WMoC (space group R3m); DFT-r2SCAN; mean atomic volume: 12.4 A^3/atom
fcc Pd; SevenNet-l3i5 (machine-learned potential); mean atomic volume: 15.5 A^3/atom; vs measured: volume 14.75 Å³/atom (diffraction)
Sc4YN5 (space group R-3m); MACE-MPA-0 (machine-learned potential); mean atomic volume: 12.2 A^3/atom
Mg₂ZnO₃ (magnesium zinc oxide) (space group Immm), -1.6% biaxial strain in the (010) plane; DFT-PBEsol; mean atomic volume: 9.3 A^3/atom
intermetallic Hf₃Mo₃Sn₂ (space group R32), +2.4% biaxial strain in the (11-20) plane; DFT-PBEsol; mean atomic volume: 18.7 A^3/atom
Hf₄TiN₅ (hafnium titanium nitride) (space group I4/mmm), -0.5% biaxial strain in the (001) plane; CHGNet 0.3.0 (machine-learned potential); mean atomic volume: 11.3 A^3/atom
intermetallic Pd₂Co₇Sn₃ (space group P3m1); PET-OMat-S (machine-learned potential); mean atomic volume: 14.0 A^3/atom
HfGeO₄ (space group I4̄m2); SevenNet-l3i5 (machine-learned potential); mean atomic volume: 12.6 A^3/atom; vs measured: HfGeO4 (I41/a): volume 10.34 Å³/atom (diffraction)
Ni3Ag3Sn2 (space group Pmm2); SevenNet-0 (machine-learned potential); mean atomic volume: 16.1 A^3/atom
In3Ga3N2As4 (space group Pm); DFT-PBEsol; mean atomic volume: 20.6 A^3/atom
In₂AsSb (space group P3m1); DFT-PBEsol; mean atomic volume: 31.4 A^3/atom
TaNbP₂ (tantalum niobium phosphide) (space group Imm2), -0.5% uniaxial strain along [100]; DFT-PBEsol; mean atomic volume: 15.5 A^3/atom
wurtzite MgS (space group P63mc); DFT-PBEsol; mean atomic volume: 22.5 A^3/atom; vs measured: MgS (Fm-3m): volume 17.61 Å³/atom (diffraction)
intermetallic RuCu₂Al₃ (space group Fmm2); MACE-MPA-0 (machine-learned potential); mean atomic volume: 13.9 A^3/atom
Y₂ScNbO₇ (yttrium scandium niobium oxide) (space group Cm), +1.2% biaxial strain in the (010) plane; DFT-PBE; mean atomic volume: 16.2 A^3/atom
Al₆P₅As (space group P3m1), -1% biaxial strain in the (0001) plane; GFN1-xTB (tight binding); mean atomic volume: 21.1 A^3/atom
PVO₄ (space group Cmmm); SevenNet-0 (machine-learned potential) (remark: not the ground state); mean atomic volume: 9.2 A^3/atom; vs measured: PVO4 (Cmcm): volume 10.65 Å³/atom (diffraction)
HfWV₂O₈ (hafnium tungsten vanadium oxide) (space group Cmmm), spins alternating (010) planes; DFT-PBE; mean atomic volume: 11.3 A^3/atom
cubic SnSrO₃ (space group Pm3̄m), at 10 GPa; PET-OMat-S (machine-learned potential); mean atomic volume: 13.1 A^3/atom; vs measured: SnSrO3 (Pnma) at ambient pressure: volume 13.07 Å³/atom (diffraction)
CdZn₂Se₃ (cadmium zinc selenide) (space group P3m1); Stillinger-Weber (force field); mean atomic volume: 24.3 A^3/atom
InGaO₃ (indium gallium oxide) (space group R3c), -3% biaxial strain in the (11-20) plane; PET-MAD-S 1.6+D3(BJ) (machine-learned potential); mean atomic volume: 10.5 A^3/atom; vs measured: unstrained InGaO3 (P63/mmc): volume 11.42 Å³/atom (diffraction)
β-Y2Si2O7 (space group C2/m); MACE-MPA-0 (machine-learned potential); mean atomic volume: 13.5 A^3/atom; vs measured: volume 12.92 Å³/atom (280 K, diffraction)
HfWS₃Te (space group P3m1), at 2 GPa; PBE+D3(BJ); mean atomic volume: 20.0 A^3/atom
SnSi5 (space group P3m1); GFN1-xTB (tight binding); mean atomic volume: 23.4 A^3/atom